Q: What does DFT-PBEsol give for orthorhombic Al1 Ga1 Ti2 (No. 65) (under biaxial strain of +0.75% in the (100) plane)?
A: The density of electronic states g(E) within roughly 0.2 eV on either side of the Fermi level is 0.833 states/eV per atom, the average Fermi velocity is 3.257 10⁵ m/s, the total energy per atom referenced to zero strain is 0.898 meV atom⁻¹ and the mean biaxial stress (tension positive) is 1.760 GPa.

Q: What does PBE0@PBE give for orthorhombic O5 Sn2 Zn1 (No. 63)?
A: The calculated band gap E_g is 3.20 eV.

Task: estimate the PET-OMat-S (machine-learned potential) result for tetragonal Al5 Cu3 Pt2 (No. 123).
Answer: G_VRH 28.15 GPa, isotropic Young's modulus in the Voigt–Reuss–Hill (VRH) scheme 79.01 GPa, C11 137.6 GPa, C12 131.8 GPa, C13 125.8 GPa and C33 211.5 GPa

Task: estimate the DFT (r2SCAN) result for trigonal Pb1 Te2 Zn1 (No. 156) (remark: doubtful: the gap is so narrow that the bands may be crossed or inverted).
Answer: calculated band gap E_g 0.14 eV

Task: estimate the DFT (LDA) result for layered lithium cobalt dioxide (No. 166).
Answer: V/N 7.7 Å3/atom
Experimentally, it has a volume of 8.04 Å³/atom (298 K, diffraction).

Task: estimate the DFT-PBE result for a sheet of Bi3SbSe6 (+1% uniaxial strain in its plane, at right angles to a shortest lattice vector).
Answer: calculated lowest direct bandgap 1.098 eV

Task: estimate the DFT-PBE result for trigonal Al6 As3 P1 Sb2 (No. 156) (under 2 GPa pressure).
Answer: conduction-band effective mass 0.15 m0

Q: What does DFT (r2SCAN) give for tetragonal C1 Cr2 N1 (No. 123) (under 8 GPa pressure)?
A: The density of electronic states g(E) within roughly 0.2 eV on either side of the Fermi level is 0.524 states/eV per atom, the average Fermi velocity is 2.847 10⁵ m/s, the DOS spin polarization near E_F is 57.82 % and the maximum site-projected spin moment is 2.481 μB.